| crystal | symmetry | case | method | remark | result | lab value |
|---|---|---|---|---|---|---|
| AgCr₇N₁₆ | No. 38 | - | DFT (r2SCAN) | - | magnetization M 0.11 Bohr magnetons per atom | - |
| TiV₂C₂ | No. 71 | (103) surface plane | DFT (r2SCAN) | - | surface formation energy 2.28 J m⁻² | - |
| ZrTiN | No. 59 | (010) surface plane | RPA, on RPBE's structures | - | CO adsorption energy (RPA) -3.59 eV | - |
| Cu₂HgGeTeSe₃ | No. 8 | (001) surface plane | DFT (r2SCAN) | on the first side of (001), next to Cu and Se | activation barrier Ea for dissociative adsorption of H₂(g) calculated with the r2SCAN functional 1.574 eV; E_ads(dissociated H₂, adjacent fragments, r2SCAN) 1.51 eV; r2SCAN TS energy for H₂ dissociation relative to the gas-phase molecule and clean surface 1.57 eV | - |
| Pr₃Si₆N₁₁ | No. 100 | - | r2SCAN+rVV10 | - | average volume per atom 12.4 A^3/atom | volume 12.35 Å³/atom (diffraction) |
| InAsSe | No. 11 | - | r2SCAN+rVV10 | - | K0 31 GPa | - |
| β-TaON | P21/c | gap: G0W0, wavelength: 589, thickness: 500 | r2SCAN with independent particles and G0W0's gap | - | spread in the absorption edge across light polarizations 0.21 eV; linear absorption coefficient at a wavelength of 589 nm 0.00 per μm; maximum theoretical power conversion efficiency (PCE) of a solar absorber layer 500 nm thick 2.0 %; IPA optical dielectric constant 7.27; Abbe number 15.4 | - |
| Ga16Sn7OsO32 | Cm | - | DFT (r2SCAN) | - | theoretical density 5.34 g/cm³; formation energy with respect to competing phases 174 meV per atom; atomization energy per atom 4.71 eV/atom | - |
| HfS2 | Fd-3m | - | DFT (r2SCAN) | - | theoretical density 5.80 g/cm³; formation energy with respect to competing phases 9 meV per atom; atomization energy per atom 5.89 eV/atom | HfS2 (hexagonal, P-3m1): density 6.03 g/cm³ (theoretical density) |
| Mg4HgS5 | Cmc21 | - | DFT (r2SCAN) | - | average volume per atom 23.3 A^3/atom | - |
| La24Al7RhO48 | Cm | - | DFT-PBEsol | the magnetic order is undecided | maximum local magnetic moment 0.86 μ_B; spontaneous magnetization 0.02 T; energy gain of the FM state over the most stable alternative spin configuration 0.0 meV per magnetic atom | - |
| Nb₂Se | No. 12 | - | r2SCAN+rVV10 | - | theoretical density 7.90 g/cm³; formation energy with respect to competing phases -22 meV per atom; atomization energy per atom 6.05 eV/atom; density of states at the Fermi energy 0.51 per eV per atom | - |